Hf₃TaTi₄Si₈ [Pm, #6], Al at the Si position (Al_Si) (site 8 of 8), 12.5% Al-doped
functional: DFT (PBEsol)
unit-cell edge length a: 5.107 angstrom
unit-cell parameter b: 3.675 angstrom
cell parameter along the c axis: 13.53 angstrom
mean distance between the dopant and its 9 nearest neighbours: 2.638 angstrom
relative change in volume per atom: 1.518 %

wurtzite gallium nitride [P6₃mc, #186]
functional: DFT (PBEsol)
unit-cell edge length a: 3.182 angstrom
cell parameter along the c axis: 5.184 angstrom
experiment: a = 3.19 Å (300 K)

In₂AlN₃ [P3m1, #156], Ga at the Al position (Ga_Al), substituted fraction x = 1/4
functional: DFT (PBEsol)
unit-cell edge length a: 3.385 angstrom
cell parameter along the c axis: 8.375 angstrom
mean distance between the dopant and its 4 nearest neighbours: 2.035 angstrom
relative change in volume per atom: 0.622 %

matlockite-type yttrium oxychloride, Ba at the Y position (Ba_Y), substituted fraction x = 1/8
functional: DFT (r2SCAN)
unit-cell edge length a: 3.878 angstrom
cell parameter along the c axis: 7.260 angstrom
mean distance between the dopant and its 4 nearest neighbours: 2.626 angstrom
relative change in volume per atom: 7.691 %

HfTaNbC₃ [Imm2, #44], N at the C position (N_C) (site 2 of 3), 16.7% N-doped
functional: DFT (PBEsol)
unit-cell edge length a: 3.163 angstrom
unit-cell parameter b: 4.499 angstrom
cell parameter along the c axis: 9.505 angstrom
mean distance between the dopant and its 6 nearest neighbours: 2.285 angstrom
relative change in volume per atom: -0.595 %

TiNiSi₄ [P4/mmm, #123]
functional: DFT (r2SCAN)
unit-cell edge length a: 3.557 angstrom
cell parameter along the c axis: 6.907 angstrom

TaNb₃Se₈ [P2/m, #10]
functional: DFT (PBEsol)
unit-cell edge length a: 5.754 angstrom
unit-cell parameter b: 3.403 angstrom
cell parameter along the c axis: 13.05 angstrom

V2MoO8, Hf substituting for V (site 2 of 2) in a sheet, 1 in 6
functional: DFT (PBE)
unit-cell edge length a: 3.710 angstrom
unit-cell parameter b: 18.48 angstrom
distance between the outermost atomic planes: 5.193 angstrom
mean distance between the dopant and its 5 nearest neighbours: 2.033 angstrom
change in the in-plane area per atom: 1.094 %

2H-tungsten disulfide [P6₃/mmc, #194]
functional: rev-vdW-DF2
unit-cell edge length a: 3.171 angstrom
cell parameter along the c axis: 12.40 angstrom
calculated density: 7.628 g/cc
⟨dNN⟩: 2.417 angstrom
mean interlayer d-spacing: 6.198 angstrom
experiment: a = 3.153, c = 12.343 Å (hexagonal 2H, powder, 300 K, X-ray PDF refinement), density = 7.5 g/cm³ (C7)

CdZnCl₄ [C2/m, #12]
functional: PBE+D3(BJ)
unit-cell edge length a: 11.88 angstrom
unit-cell parameter b: 3.695 angstrom
cell parameter along the c axis: 6.464 angstrom
calculated density: 3.809 g/cc
⟨dNN⟩: 2.512 angstrom
angle β between the conventional lattice vectors a and c: 100.9 deg

rocksalt strontium sulfide, N at the S position (N_S), substituted fraction x = 1/16
functional: DFT (PBE)
unit-cell edge length a: 6.020 angstrom
mean distance between the dopant and its 6 nearest neighbours: 2.882 angstrom
relative change in volume per atom: -1.798 %

InAlAsSb [P3m1, #156]
functional: DFT (PBEsol)
unit-cell edge length a: 4.321 angstrom
cell parameter along the c axis: 7.079 angstrom

thortveitite (Sc2Si2O7) [C2/m]
functional: DFT (PBE)
unit-cell edge length a: 6.551 angstrom
unit-cell parameter b: 8.575 angstrom
cell parameter along the c axis: 4.733 angstrom
experiment: a = 6.505, b = 8.501, c = 4.68 Å (295 K, powder X-ray diffraction, on the paper's own axes)

Ge4Si [C2/m]
functional: DFT (PBEsol)
unit-cell edge length a: 13.20 angstrom
unit-cell parameter b: 3.991 angstrom
cell parameter along the c axis: 9.750 angstrom
calculated density: 4.738 g/cc
⟨dNN⟩: 2.418 angstrom
angle β between the conventional lattice vectors a and c: 119.6 deg

gallium (Ga) [R3̄m, #166]
functional: DFT (r2SCAN)
unit-cell edge length a: 6.997 angstrom
cell parameter along the c axis: 18.38 angstrom
calculated density: 5.349 g/cc
⟨dNN⟩: 2.518 angstrom
min. internuclear distance: 2.409 angstrom
experiment: Ga (alpha (A11), Cmce): density = 5.91 g/cm³

CsInTe₃ [P2₁/c, #14]
functional: DFT (PBEsol)
unit-cell edge length a: 7.888 angstrom
cell parameter along the c axis: 7.836 angstrom
calculated density: 5.211 g/cc
⟨dNN⟩: 2.996 angstrom
angle β between the conventional lattice vectors a and c: 96.79 deg
min. internuclear distance: 2.779 angstrom

SnPtS₂Se₂ [Pm, #6]
functional: r2SCAN+D3(BJ)
unit-cell edge length a: 5.675 angstrom
unit-cell parameter b: 3.694 angstrom
cell parameter along the c axis: 6.359 angstrom

GaBNSb [R3m, #160], Si at the B position (Si_B), substituted fraction x = 1/7
functional: rev-vdW-DF2
unit-cell edge length a: 3.553 angstrom
cell parameter along the c axis: 17.57 angstrom
average distance from the dopant site to its nearest neighbor: 1.769 angstrom
relative change in volume per atom: 4.060 %

α-quartz GeO2 [P3221]
functional: DFT (PBEsol)
unit-cell edge length a: 4.977 angstrom
cell parameter along the c axis: 5.685 angstrom
calculated density: 4.275 g/cc
⟨dNN⟩: 1.751 angstrom
min. internuclear distance: 1.751 angstrom
experiment: a = 4.984, c = 5.648 Å (α-quartz type), density = 4.25 g/cm³ (hexagonal, 298 K)

LuAg [Pm-3m], Ni substituting for Ag, 1 in 16
functional: DFT (PBE)
unit-cell edge length a: 3.544 angstrom
mean distance between the dopant and its 8 nearest neighbours: 2.965 angstrom
relative change in volume per atom: -1.272 %

BiAsSeTe₂ [R3m, #160]
functional: PBE+D3(BJ)
unit-cell edge length a: 4.119 angstrom
cell parameter along the c axis: 28.82 angstrom
calculated density: 7.272 g/cc
⟨dNN⟩: 2.918 angstrom
mean interlayer d-spacing: 9.605 angstrom

HfSnSiGeO₈ [Imm2, #44]
functional: DFT (PBEsol)
unit-cell edge length a: 6.412 angstrom
unit-cell parameter b: 6.516 angstrom
cell parameter along the c axis: 5.997 angstrom

Ga₄AlSb₅ [Cm, #8]
functional: DFT (LDA)
unit-cell edge length a: 7.415 angstrom
unit-cell parameter b: 4.284 angstrom
cell parameter along the c axis: 17.63 angstrom

WNb₃ [Pmmm, #47], biaxial ε∥ = -0.8% in (100) ∥ {110}_cubic
functional: DFT (PBEsol)
unit-cell edge length a: 3.211 angstrom
unit-cell parameter b: 4.538 angstrom
cell parameter along the c axis: 4.623 angstrom

TaWCN [Pmm2, #25], Si at the C position (Si_C) (next to 2 Ta and 4 W), 25% Si-doped
functional: DFT (PBEsol)
unit-cell edge length a: 2.902 angstrom
unit-cell parameter b: 2.959 angstrom
cell parameter along the c axis: 10.38 angstrom
mean distance between the dopant and its 6 nearest neighbours: 2.346 angstrom
relative change in volume per atom: 6.144 %

BaTi₂As₂O [P4/mmm, #123]
functional: DFT (PBE)
unit-cell edge length a: 4.061 angstrom
cell parameter along the c axis: 7.383 angstrom
experiment: a = 4.046, c = 7.272 Å (powder)

TiPtSe₂Te₂ [Pm, #6]
functional: PBE+D3(BJ)
unit-cell edge length a: 5.939 angstrom
unit-cell parameter b: 3.731 angstrom
cell parameter along the c axis: 6.150 angstrom

Ge₅SiP₆ [Cm, #8]
functional: PBE+D3(BJ)
unit-cell edge length a: 14.47 angstrom
unit-cell parameter b: 3.657 angstrom
cell parameter along the c axis: 8.980 angstrom
calculated density: 4.072 g/cc
⟨dNN⟩: 2.344 angstrom
angle β between the conventional lattice vectors a and c: 97.88 deg

MgCdSe₂ [I4̄2d, #122]
functional: DFT (PBEsol)
unit-cell edge length a: 6.001 angstrom
cell parameter along the c axis: 12.06 angstrom
calculated density: 4.507 g/cc
⟨dNN⟩: 2.585 angstrom
min. internuclear distance: 2.568 angstrom

Al3AsSb2 [P3m1], Si substituting for Sb (site 4 of 4), 6.25% Si
functional: DFT (PBEsol)
unit-cell edge length a: 4.210 angstrom
cell parameter along the c axis: 20.94 angstrom
mean distance between the dopant and its 4 nearest neighbours: 2.438 angstrom
relative change in volume per atom: -1.226 %

Ti₆CN₅ [P2/m, #10], Mo at the Ti position (Mo_Ti) (site 2 of 4), substituted fraction x = 1/12
functional: DFT (PBE)
unit-cell edge length a: 4.264 angstrom
unit-cell parameter b: 4.264 angstrom
cell parameter along the c axis: 6.752 angstrom
mean distance between the dopant and its 6 nearest neighbours: 2.177 angstrom
relative change in volume per atom: 0.407 %

GaAlNAs [P3m1, #156]
functional: DFT (r2SCAN)
unit-cell edge length a: 3.599 angstrom
cell parameter along the c axis: 11.86 angstrom